Calculated properties

- 3R-WS2 (R3m), sheet, 1 layer: PBE+D3(BJ) ionization potential 5.69 eV [observed: WS2 (R3m): ionisation energy 5.74 eV (film, 1 layer)]